Benchmark for omega-Ti

Lattice constant a. Calculations give 4.514 Å with DFT-PBEsol, 4.568 Å with DFT-r2SCAN, 4.451 Å with DFT (LDA) and 4.58 Å with DFT-PBE. Experiment gives 4.625 Å (ω, hexagonal, 298 K).

Bulk modulus. Calculations give 126.8 GPa with DFT (LDA), 101.9 GPa with PET-OMAD-S (machine-learned potential), 93.03 GPa with SevenNet-l3i5 (machine-learned potential), 106 GPa with PET-OMat-S (machine-learned potential), 118.5 GPa with DFT-r2SCAN, 118.3 GPa with DFT-PBE, 106.8 GPa with EAM (force field), 110.9 GPa with spline MEAM (force field), 119.3 GPa with PW91, 117.9 GPa with AM05, 142.6 GPa with GFN1-xTB (tight binding), 119.9 GPa with DFT-PBEsol, 66.93 GPa with CHGNet 0.3.0 (machine-learned potential) and 103.5 GPa with PET-MAD-S 1.6 (machine-learned potential). Measurements give 138 GPa (ω) and 107 GPa (equation of state from high pressure-temperature diffraction).